compound  symmetry  system  method  remark  result  experiment
ScCu9In2  #12  Cu_In^{0}, 36-atom cell  r2SCAN  -  DOS within ~0.4 eV of E_F 0.457 states/eV per atom  -
Cd2ZnS2Te  #44  (1 0 0) face, 8.3 Å film  sX-LDA  -  calculated bandgap 1.98 eV  -
Hf2ZrNbN4  #187  (11-20) face, 4.6 Å film  PBEsol  -  work function 3.77 eV  -
YSc4InN6  #6  V_N^{0} (next to 2 In, 3 Sc and 1 Y), 24-atom cell, from the pure elements  SevenNet-0 (machine-learned potential)  -  E_form 2.60 eV  -
TaGaOBr2Cl2  #1  -  HSE06  doubtful: it includes the strain energy of another functional's geometry  alloy formation enthalpy from the C2 parent compounds TaGaOCl4 and TaGaOBr4 0.607 meV atom⁻¹  -
Co21Ga2B6  #225  -  LDA  -  DOS within ~0.4 eV of E_F 1.343 states/eV per atom; spin polarization P close to the Fermi level -15.97 %; highest spin magnetic moment among all atomic sites 0.876 μB  -
PtPd3Ni4  #139  (1 0 0) face, 9.4 Å film  WC  -  magnetic moment per atom 0.56 Bohr magnetons per atom  -
Ca2NbNi3As4  #115  -  r2SCAN  -  DOS within ~0.4 eV of E_F 0.468 states/eV per atom  -
Zr6Al2P  #189  -  MS-B86bl  doubtful: it includes the strain energy of another functional's geometry  heat of formation -0.63 eV/atom  -
La12AgAu2Zn6Al3  C2  -  PBEsol  -  DOS within ~0.4 eV of E_F 0.888 states/eV per atom; alloy formation enthalpy from the C2/m parent compounds La4AgZn2Al and La4AuZn2Al -0.753 meV atom⁻¹  -
MgGaAs  #5  (0 0 1) face, 22.5 Å film  WC  doubtful: it includes the strain energy of another functional's geometry  γ_surf 0.41 J m-2  -
YScIr  #62  (0 0 1) face, 17.1 Å film  HSEsol  -  calculated bandgap 0.00 eV  -
Au3Ag7  #12  (1 1 0) face, 7.8 Å film  r2SCAN  -  mean distance to the closest neighbouring atom 2.818 Å; height difference between the highest and lowest nuclei in the film 6.834 Å; shortest nearest-neighbor distance 2.804 Å  -
TaMnPd6  P4/mmm  -  r2SCAN  -  DOS within ~0.4 eV of E_F 0.396 states/eV per atom; spin polarization P close to the Fermi level 11.48 %; highest spin magnetic moment among all atomic sites 4.367 μB  -
Zr3Ti2C4N  #44  -  r2SCAN  -  DOS within ~0.4 eV of E_F 0.178 states/eV per atom; alloy formation enthalpy from the Immm parent compounds Ti5C4N and Zr5C4N 78.95 meV atom⁻¹  -
Ni4Au2Ag3  C2/m  -  r2SCAN  -  heat of formation 0.21 eV/atom  -
Sr2Pt3AuSi4  P-4m2  Li substituting for Au, 1 in 4  PET-OMAD-S (machine-learned potential)  -  substitution energy E_sub 0.01 eV  -
Ga5AlAs2Sb4  #8  H_i^{0}, 36-atom cell, from the pure elements  r²SCAN+D4  -  E_form 1.27 eV  -
CaSn4Se6  -  (100)-cut slab, about 9 Å thick (on the ordered crystal's own axes), with S for the outermost Se  HSE06  -  DOS within ~0.2 eV of E_F 0.373 states/eV per atom  -
Mn2PtNi9  #164  (0001) face, 6.1 Å film  SevenNet-0 (machine-learned potential)  -  γ_surf 1.52 J m-2  -
CaLa3Se4  #65  V_La^{0} (site 2 of 2), 32-atom cell  HSE06  -  DOS within ~0.4 eV of E_F 0.372 states/eV per atom  -
RhCoNi4Al6  #25  V_Ni^{0} (site 4 of 4), 24-atom cell  HSEsol  doubtful  net spin magnetic moment per cell 3.748 μB  -
Cs2KI3  -  (11-20)-cut slab, about 10 Å thick ({110} on the underlying cubic axes)  PBEsol  -  ionization energy 5.27 eV  -
Li2GeO3  #44  -  HSE06  -  volume per atom 10.5 Å³/atom  Li2GeO3 (Cmc21): volume 10.66 Å³/atom (diffraction)